Compound & Space group & Theory & Remark & Cell volume per atom [A^3/atom] & experimental value \\
\hline
monoclinic Cs$_2$ZnGe$_3$S$_8$ & P2$_1$/c, No. 14 & r²SCAN+D3 & it relaxed far from the starting structure & 27 & volume = 27.55 Å³/atom (293 K, diffraction) \\
orthorhombic silver telluride (AgTe) & Pnma, No. 62 & rev-vdW-DF2 & - & 26 & volume = 25.74 Å³/atom (diffraction) \\
Nb2AlC MAX phase & P63/mmc & vdW-DF-cx & - & 14 & - \\
1T-chromium ditelluride & - & revPBE & - & 39 & - \\
tetragonal Ru$_2$CeSi$_2$ & I4/mmm & rVV10 & - & 17 & volume = 17.15 Å³/atom (diffraction) \\
orthorhombic barium yttrium indium selenide (Ba$_2$YInSe$_5$) & Cmc2$_1$, No. 36 & LDA & - & 28 & volume = 29.37 Å³/atom (153 K, diffraction) \\
chalcopyrite copper thiogallate & - & LAK & - & 19 & volume = 18.72 Å³/atom (diffraction) \\
cubic gadolinium sesquioxide & Ia-3, No. 206 & PBEsol & - & 15 & volume = 15.70 Å³/atom (diffraction) \\
CoSb2O6 & P42/mnm & vdW-DF-cx & - & 11 & volume = 11.14 Å³/atom (diffraction) \\
rhombohedral SnP$_2$S$_6$ & R3, No. 146 & revPBE+D3 & - & 21 & - \\
orthorhombic barium bismuth indium selenide (Ba$_2$BiInSe$_5$) & Cmc2$_1$, No. 36 & PBE+D3 & - & 30 & volume = 30.29 Å³/atom (293 K, diffraction) \\
rock salt rubidium hydride & - & r2SCAN & - & 27 & volume = 27.50 Å³/atom (diffraction) \\